crystal	symmetry	system	lab value	functional	remark	result
Hf2CSi	P63/mmc	-	-	revTPSS	-	electronic DOS in a window of about ±0.2 eV centered on the Fermi energy 0.322 states/eV per atom
CaPtAl	P-62m	-	-	HSE06	-	electronic DOS in a window of about ±0.2 eV centered on the Fermi energy 0.316 states/eV per atom; isotropic shear modulus μ (Hill approximation) 36.62 GPa; Young's modulus E in the Hill approximation 96.66 GPa; C11 124.4 GPa; C12 74.08 GPa; C13 62.85 GPa
CaSc2ZrO6	R3	at a pressure of 5 GPa	-	rev-vdW-DF2	-	calculated electronic band gap 4.44 eV
Ta3CN2	Ima2	-	-	HSE06	-	calculated electronic band gap 0.00 eV
Rb2YScSe4	P2/m	+2.4% [001] uniaxial strain, lateral dimensions fixed	-	HSE06	-	calculated electronic band gap 2.53 eV
ordered Mg1.5Zn0.5IrSi	P3m1	-	-	r²SCAN+rVV10	-	electronic DOS in a window of about ±0.2 eV centered on the Fermi energy 0.188 states/eV per atom
ordered KAuSe0.25S0.75	Pm	-	-	HSE12	-	calculated electronic band gap 3.28 eV
CsMg4P2As	P4/mmm	-	-	SG4	-	C13 11.07 GPa; C33 41.51 GPa; C44 10.84 GPa; Poisson's ratio (Hill) 0.227; longitudinal acoustic velocity (polycrystalline average) 4.313 km s⁻¹; aggregate shear-wave velocity VS 2.562 km s⁻¹
LaY5Mo2O12	P1	-	-	r2SCAN	-	heat of formation -3.31 eV/atom
bismuth iron oxide	R-3c	-	BiFeO3 (R3c): ordered moment = 3.8 μB (for Fe, approximate)	vdW-DF-cx	-	electronic DOS in a window of about ±0.2 eV centered on the Fermi energy 0.606 states/eV per atom; spin polarization P close to the Fermi level -68.30 %; largest local spin magnetic moment μ_spin 2.716 μ_B
Mo4ZnGaC2	P-6m2	-	-	PBEsol	-	heat of formation -0.13 eV/atom
Pb6HgSe7	I4/mmm	-	-	GFN1-xTB (tight binding)	-	isotropic shear modulus μ (Hill approximation) 40.54 GPa; Young's modulus E in the Hill approximation 105.7 GPa; C11 147.8 GPa; C12 111.6 GPa; C13 9.73 GPa; C33 250.1 GPa
K2AcScSe4	P2/m	-	-	HSE06	-	mean atomic volume 30.6 Å3/atom
MnPt8	I4/mmm	under +4.5% shear between [100] and [001]	-	PBEsol	-	magnetic moment 0.49 μB/atom
MgRh2NiC	P4/mmm	-	-	HISS	-	compression modulus 225 GPa
YSc3Al4Ge4	Cm	-	-	r2SCAN	-	heat of formation -0.66 eV/atom
ordered LiSrP0.5Sb0.5	P-6m2	using the Li2Sr2PAs cell parameters	-	r2SCAN	-	calculated minimum direct band gap 1.386 eV
Ni2AgZn	Fm-3m	at a pressure of 16 GPa	-	HISS	-	mean atomic volume 11.7 Å3/atom
KNaSbH	P3m1	-	-	vdW-DF2	-	compression modulus 13 GPa
Hf3Mn2Pd	P4/mmm	-	-	PBEsol	without LO-TO splitting	top zone-centre optical mode 246 cm-1
MoZnB4	Immm	-	-	r2SCAN	-	heat of formation -0.01 eV/atom
Sr9Te2Se	C2/m	-	-	PBEsol	-	Debye temperature derived from elastic moduli 142.7 K
PdAuCuSn2	P3m1	-	-	PBEsol	-	electronic DOS in a window of about ±0.2 eV centered on the Fermi energy 0.322 states/eV per atom; isotropic shear modulus μ (Hill approximation) 16.85 GPa; Young's modulus E in the Hill approximation 48.18 GPa; C11 136.6 GPa; C12 120.9 GPa; C13 79.16 GPa
ordered Mg0.2Cd0.4Zn0.4Se	Imm2	-	-	PBEsol	-	lowest optical phonon frequency at Γ (imaginary shown as negative) 36.11 cm-1
cristobalite-type boron orthophosphate	-	at a pressure of 12 GPa	BPO4 (I-4) at ambient pressure: volume = 10.38 Å³/atom (diffraction)	PET-OMAD-S (machine-learned potential)	-	mean atomic volume 9.0 Å3/atom
SnI2	P3m1	+3.38% shear strain between [0001] and [1-100]	-	LDA	without LO-TO splitting	top zone-centre optical mode 160 cm-1
Rb2SnMg2Te4	C2/m	-	-	HSEsol	-	calculated minimum direct band gap 1.848 eV; direction-averaged hole mass mh (harmonic mean) 0.600 mₑ
indium orthoniobate	Cmcm	-	-	PBEsol	-	heat of formation -2.17 eV/atom
Mn2FeAl3	P4/mmm	+4.5% shear strain between [001] and [110]	-	SevenNet-0 (machine-learned potential)	-	lowest optical phonon frequency at Γ (imaginary shown as negative) 124.4 cm-1
LiTaIrAl	F-43m	ε_biax = +3% in the (001) plane	-	r2SCAN	-	theoretical density 11.39 g/cc; mean nearest-neighbour distance 2.683 Å; minimum first-shell coordination distance d_min of Al 2.683 Å; maximum distance from Al to its first-shell neighbors 2.683 Å; out-of-plane strain ε⊥ for the (001) orientation -2.795 %
Ba2CuAu	R3m	-	-	r2SCAN	-	e-ph resistivity at 300 K (I ∥ ab) 35.41 μΩ-cm; ρph(300 K) along c 32.03 μΩ-cm; dimensionless electron–phonon coupling λel-ph 0.154; electronic mean free path at T = 300 K 11.54 nm
MgAg2SnSSe3	Cm	-	-	MS2	doubtful: it includes the strain energy of another functional's geometry	heat of formation -0.49 eV/atom